Simulation summary

Calculations on Sc substituting for Ti (site 1 of 3) in Ti5Sn2 (C2/m) (1 in 20) with MACE-MPA-0 (machine-learned potential) yield a substitution energy of 0.1 eV.
Calculations on a zirconium atom occupying a molybdenum lattice site in MgMoN2 (magnesium molybdenum nitride) (P63/mmc) (site fraction 1/8) with r2SCAN+D3(BJ) yield a substitution energy of -0.1 eV.
Calculations on an iridium atom occupying a tin lattice site in Sr2SnO4 (distrontium stannate) (P42/ncm) (site fraction 1/4) with HSE06 yield a calculated widest gap near the Fermi level of 1.621 eV, a calculated gap between filled and empty levels of 1.621 eV, a net spin moment of the cell of 1 μB and a largest spin moment on one atom of 0.575 μB. As measured, undoped Sr2SnO4 (Cmce) has an optical gap of 4.6 eV (roughly, at an unstated temperature, by optical absorption).
Calculations on F substituting for Cl in a sheet of ZrSe2Cl2 (8.33% F) with PBEsol yield an ionization potential of 5.9 eV.
Calculations on a neutral lanthanum-on-calcium antisite in intermetallic CaLaZn (I4mm) (27-atom supercell, referenced to the pure elements) with PBEsol yield a defect formation energy of 0.0 eV.
Calculations on a nickel atom occupying a platinum lattice site (next to 4 Mo and 8 Pt) in intermetallic MoPt3 (Pmmm) (8.33% Ni doping) with HSE06 (remark: doubtful: the cells may differ in a second way, such as a distortion that only some of them made, so their differences needn't come from the stated change) yield a density of states within about 0.4 eV of the Fermi level of 0.554 states/eV per atom.
With r2SCAN+SOC, we obtain for a neutral indium vacancy in intermetallic Y3Cu2In3 (P31m) (24-atom supercell, referenced to the pure elements) a defect formation energy of 2.0 eV.
Calculations on Mg2Ga2AlVS6Se2 (Cm) with r2SCAN yield an energy of formation of -1.1 eV per atom.
Calculations on the (001) facet of intermetallic Au2Ag (I4/mmm) (slab thickness = 12.3 Å) with PBEsol (remark: doubtful: the k-mesh, or the interpolation on it, may be too coarse) yield a density of states within about 0.2 eV of the Fermi level of 0.300 states/eV per atom.
With r2SCAN, we obtain for TiAlBrCl5 (P1) a net moment of 0.1 μB per atom.
Calculations on a cadmium atom occupying a scandium lattice site (next to 2 In, 2 Mg and 8 Sc) in intermetallic MgSc6In (P4/mmm) (site fraction 1/24) with PBEsol yield a substitution energy of -0.3 eV.
With r2SCAN+D3(BJ), we obtain for ZrTiPt2Se6Te2 (Cm) a density of 7.306 g/cm³, a mean distance to the nearest neighbour of 2.593 Å, a lattice constant a of 24.06 Å, a lattice constant b of 3.775 Å, a lattice constant c of 6.542 Å and a β of the conventional cell of 105.7 °.
With HSE06, we obtain for the (100) facet of intermetallic Ti2TaW2Mo4 (C2/m) (slab thickness = 12.7 Å) a density of states within about 0.2 eV of the Fermi level of 0.662 states/eV per atom.
With HSE06, we obtain for Cu3HgCo4S8 (copper mercury cobalt sulfide) (R-3m) (remark: doubtful: it includes the strain energy of another functional's geometry) an energy of formation of -0.4 eV per atom.
Calculations on Hf7NbRh2Zn2 (Cm) (close pair) with r2SCAN yield a density of states within about 0.4 eV of the Fermi level of 0.605 states/eV per atom.
Calculations on TiSiO4 (titanium orthosilicate) (P63mc) with r2SCAN yield a mean electron mass of 2.95 electron masses.
Calculations on the (100) facet of intermetallic Sc2Cu2Zn3 (C2/m) (slab thickness = 12.5 Å) with PET-OMat-S (machine-learned potential) yield a surface energy of 1.3 J/m².
With r2SCAN, we obtain for a copper atom occupying a nickel lattice site (next to 12 Ni) in intermetallic CoNi7 (Fm-3m) (site fraction 1/28) a lattice constant a of 6.975 Å, a mean distance from the doped site to its 12 nearest neighbours of 2.482 Å and a change in volume per atom of 0.257 %.
With rMS-RPBEl, we obtain for Pt4S2Se3Te3 (Pm) a density of states within about 0.4 eV of the Fermi level of 0.281 states/eV per atom.
Calculations on a freestanding sheet of InSbSe3 with TM (remark: doubtful) yield an electron affinity of 4.5 eV.
With HSE06, we obtain for the (100) facet of intermetallic YPd3Au4 (Immm) (slab thickness = 4.0 Å) (remark: doubtful: it includes the strain energy of another functional's geometry) a surface energy of 1.3 J/m².
With RS-DDH, we obtain for Se substituting for Zn in chalcopyrite ZnSiAs2 (I-42d) (1 in 10) a calculated widest gap near the Fermi level of 1.437 eV and a calculated gap between filled and empty levels of 1.437 eV. Measurements on undoped ZnSiAs2 (chalcopyrite, I-42d) find a band gap of 1.7 eV (298 K).
With LDA, we obtain for a (010)-oriented film of LiFePb2O6 (lithium iron lead oxide) (~8 Å thick, indexed on the ordered crystal's axes, outermost Pb replaced by Hf) a net moment of 0.2 μB per atom.
With LDA, we obtain for a neutral sulfur vacancy in a sheet of HfTiSSe3 (36-atom supercell, referenced to the pure elements) (remark: doubtful: it includes the strain energy of another functional's geometry) a defect formation energy of 2.3 eV.
Calculations on the (110) facet of SnPtO4 (tin platinum oxide) (I41md) (slab thickness = 11.6 Å) with HISS+SOC yield a calculated smallest direct gap of 2.834 eV.
Calculations on an arsenic atom occupying a tin lattice site in Fe2TlSnO6 (iron thallium tin oxide) (R3) (site fraction 1/4) with r2SCAN yield a largest spin moment on one atom of 3.895 μB.
With PBEsol, we obtain for a neutral tantalum-on-molybdenum antisite in TaMoCN (P-3m1) (32-atom supercell) a density of states within about 0.4 eV of the Fermi level of 0.290 states/eV per atom.
Calculations on intermetallic Ti2ZnAl3 (P63/mmc) with PET-OMAD-S (machine-learned potential) yield a bulk modulus of 112 GPa.
With HISS, we obtain for the (010) facet of CdSnZnO3 (cadmium tin zinc oxide) (P21/m) (slab thickness = 6.6 Å) (remark: doubtful: it includes the strain energy of another functional's geometry) a surface energy of 0.6 J/m².
Calculations on Pb substituting for In (6-fold site) in NiIn3 (P42/mnm) (1 in 24) with PBEsol yield a density of states within about 0.4 eV of the Fermi level of 0.494 states/eV per atom.
Calculations on a cadmium atom occupying a zinc lattice site in Sr2ZnNSb (P21/m) (site fraction 1/8) with MACE-MPA-0 (machine-learned potential) yield a substitution energy of 0.7 eV.
With HSE06, we obtain for the (11-20) surface of YbAl2Si2 (P-3m1) (12.4 Å film) (remark: doubtful) a density of states within about 0.2 eV of the Fermi level of 0.046 states/eV per atom.